We ran GFN1-xTB (tight binding) on ordered GaP0.5As0.5 (space group P3m1) (under biaxial strain of +3% in the (0001) plane) and found that its energy relative to the unstrained cell is 17.24 meV/atom and its mean in-plane stress, positive in tension is 3.745 GPa. We ran PBEsol on Ta5Pt3Si8 (space group Pm) (under biaxial strain of +2.25% in the (001) plane) and found that its density of states within about 0.4 eV of the Fermi level is 0.425 states/eV per atom, its energy relative to the unstrained cell is 10.69 meV/atom and its mean in-plane stress, positive in tension is 4.789 GPa. When NiVBiO6 (space group Cc) is calculated with RPBE, the largest spin moment on one atom is 0.982 μB. We ran PBE+D3(BJ) on WMo2ReSe8 (space group P-6m2) (+2% biaxial strain in the (0001) plane) (remark: doubtful) and found that its spin polarisation near the Fermi level is 18.92 %. When Bi2O2Se (bismuth oxyselenide) (space group I4/mmm) is calculated with PBEsol, the lowest optical phonon at the zone centre (negative if imaginary) is 55.22 cm⁻¹. We ran PBEsol on SnCO4 (space group C2) (P = 7.5 GPa) and found that its lattice constant a is 6.272 Å, its lattice constant b is 5.272 Å, its lattice constant c is 7.187 Å, its density is 5.455 g/cm³ and its mean distance to the nearest neighbour is 1.596 Å. We ran PET-OMat-S (machine-learned potential) on AlN (aluminum nitride) ([11-20] axis strained by -2.25%, remaining dimensions unchanged) and found that its energy relative to the unstrained cell is 6.570 meV/atom and its uniaxial stress, positive in tension is -8.907 GPa. We ran r2SCAN on PtGe (platinum monogermanide) (space group F-43m) (lattice parameters set to SnGe values) and found that its density of states within about 0.2 eV of the Fermi level is 0.557 states/eV per atom and its mean Fermi velocity is 7.172 10⁵ m/s. We ran GW (G0W0@LDA) on wurtzite AlSb (space group P63mc) (+2.4% biaxial strain in the (0001) plane) and found that its theoretical smallest direct gap is 0.789 eV. In experiments on unstrained AlSb (zincblende, F-43m), the smallest direct gap is 2.22 eV. When cubic perovskite cesium tin iodide (under uniaxial strain of +0.8% in the [001] direction) is calculated with PBEsol, the volume is 47.0 Å³/atom. Experimentally, unstrained CsSnI3 (Pnma) has a volume of 43.59 Å³/atom (300 K, diffraction). We ran rev-vdW-DF2 on PbSnO2 (space group P4mm) and found that its electron effective mass is 0.29 m_e. When TaW2Mo2C5 (space group P3m1) (P = 6 GPa) is calculated with PBE, the lattice constant a is 2.923 Å, the lattice constant c is 14.18 Å, the density is 12.66 g/cm³, the mean distance to the nearest neighbour is 2.190 Å, the shortest distance from C to its first shell of neighbours is 2.166 Å and the longest distance from C to its first shell of neighbours is 2.258 Å. We ran PBE on AgBSi (space group P63/mmc) (P = 5 GPa) and found that its theoretical band gap is 0.00 eV. When α-iron (under uniaxial strain of -2.4% in the [001] direction) is calculated with PBEsol, the magnetic moment is 2.10 μB/atom. In experiments on unstrained Fe (Im-3m), the saturation moment per atom is 2.22 μB (from saturation magnetisation). We ran LDA on AuVO2 (space group R-3m) and found that its magnetic moment is 0.23 μB/atom. We ran PBEsol on Ba2NbSnO6 (space group P4/mmm) (under biaxial strain of -0.75% in the (001) plane) and found that its energy relative to the unstrained cell is 1.885 meV/atom. We ran PBEsol on iridarsenite (iridium diarsenide) and found that its hole mass (harmonic mean over directions) is 0.484 m_e. When KLaSn2O6 (space group P4/mmm) (under biaxial strain of +2% in the (001) plane) is calculated with SevenNet-l3i5 (machine-learned potential), the volume is 14.2 Å³/atom. We ran SevenNet-l3i5 (machine-learned potential) on Cs2IBr (space group Fm-3m) and found that its formation energy is -1.72 eV/atom. We ran PBE+U on Hg2MnNiF10 (space group P21/c) and found that its lattice constant a is 7.666 Å, its lattice constant b is 6.709 Å, its lattice constant c is 8.952 Å and its β of the conventional cell is 119.1 °. When PbSiCTe (space group R3m) is calculated with PBE (remark: doubtful: it includes the strain energy of another functional's geometry), the formation energy is 0.58 eV/atom. We ran MS2 on W4CoP (space group P4/mcc) and found that its density of states within about 0.4 eV of the Fermi level is 0.474 states/eV per atom. When CeCo2Ge2 (space group I4/mmm) is calculated with PBEsol, the magnetic moment is 0.14 μB/atom. When β-silicon nitride (space group P63/m) (under biaxial strain of +2% in the (0001) plane) is calculated with r2SCAN, the theoretical smallest direct gap is 4.946 eV. Measurements on unstrained Si3N4 (Fd-3m) find a band gap of 5.05 eV. We ran LDA on a free-standing 2D crystal of IrAsI (in-plane εxx = εyy = -3%) (remark: doubtful) and found that its work function is 4.70 eV. We ran PBE on RhCo3 (space group Cmmm) (under biaxial strain of +0.8% in the (010) plane) and found that its lattice constant a is 5.181 Å, its lattice constant b is 7.098 Å, its lattice constant c is 2.606 Å, its density is 9.693 g/cm³, its mean distance to the nearest neighbour is 2.554 Å and its shortest distance from Co to its first shell of neighbours is 2.554 Å. When Ag3Na5O4 (space group I4/mmm) is calculated with optB88-vdW (remark: doubtful), the hole mass (harmonic mean over directions) is 2.017 m_e. When L12 Pd3Au (space group Pm-3m) is calculated with PBE (remark: without LO-TO splitting), the highest zone-center phonon is 191 cm-1. When ordered CoGe0.25Si0.75 (space group R3) ([11-20] axis strained by +2%, remaining dimensions unchanged) is calculated with r2SCAN, the theoretical band gap is 0.00 eV. We ran PBEsol on SnHfSi2O8 (space group Imm2) (biaxially strained by +1.6% in the (001) plane, cell otherwise fixed) and found that its electron effective mass is 0.32 m_e. We ran RPBE on ordered Al0.75In0.25 (space group I4/mmm) (under biaxial strain of -2% in the (001) plane) (remark: doubtful: the k-mesh, or the interpolation on it, may be too coarse) and found that its volume is 19.6 Å³/atom. We ran PBEsol on Al4PAs3 (space group Pm) and found that its formation energy is -0.46 eV/atom.